Calculated properties

3C-GaP, (110)-oriented surface, film thickness 15.4 Å; HSE06@PBE; VBM depth below vacuum 5.74 eV; vs experimental value: ionisation energy = 6.01 eV ((110) face)
monoclinic HfO2 in P21/c, (010) surface, 10.3 Å film; HSE06@PBE; VBM depth below vacuum 4.81 eV
stishovite (SiO2) in P42/mnm, (100)-oriented surface, film thickness 10.6 Å; GGA-PBEsol; VBM depth below vacuum 8.56 eV; vs experimental value: SiO2 (amorphous): ionisation energy = 9.4 eV
BiSeI in Pnma, (010)-oriented surface, film thickness 4.2 Å; HSE06@PBE; VBM depth below vacuum 6.64 eV; vs experimental value: BiSeI (Pnma): ionisation energy = 6.3 eV (approximate; BiOI contamination observed on sample surface)
SnS2 in Pa-3, (110)-oriented surface, film thickness 6.8 Å; HSE; VBM depth below vacuum 5.89 eV; vs experimental value: SnS2 (P-3m1): ionisation energy = 6.44 eV (single crystal, 300 K, slight surface contamination, possible band bending, XPS)
CdZn4S4Te in R3m, (010)-oriented surface, film thickness 8.0 Å; GGA-PBEsol; VBM depth below vacuum 5.60 eV
Al3Ga5Te2Se2S4, two-dimensional structure; PBE0+D3(BJ)-ATM (remark: doubtful); VBM depth below vacuum 6.42 eV
ordered In0.25Ga0.75Se in Cm, two-dimensional structure, 2L; HSE06@PBE (remark: doubtful); VBM depth below vacuum 5.84 eV
Al5GaSe6, two-dimensional structure; PBE0@PBE (remark: doubtful); VBM depth below vacuum 6.59 eV
thortveitite-type Cd2V2O7, (110)-oriented surface, film thickness 11.1 Å; GGA-PBE; VBM depth below vacuum 7.22 eV
ordered Ge0.5Si0.5O2 in P-421m, (100)-oriented surface, film thickness 4.3 Å; GGA-PBE; VBM depth below vacuum 8.57 eV
Sb2Se2Te in R3m, two-dimensional structure, 3L; PBE+D3(BJ) (remark: doubtful); VBM depth below vacuum 4.30 eV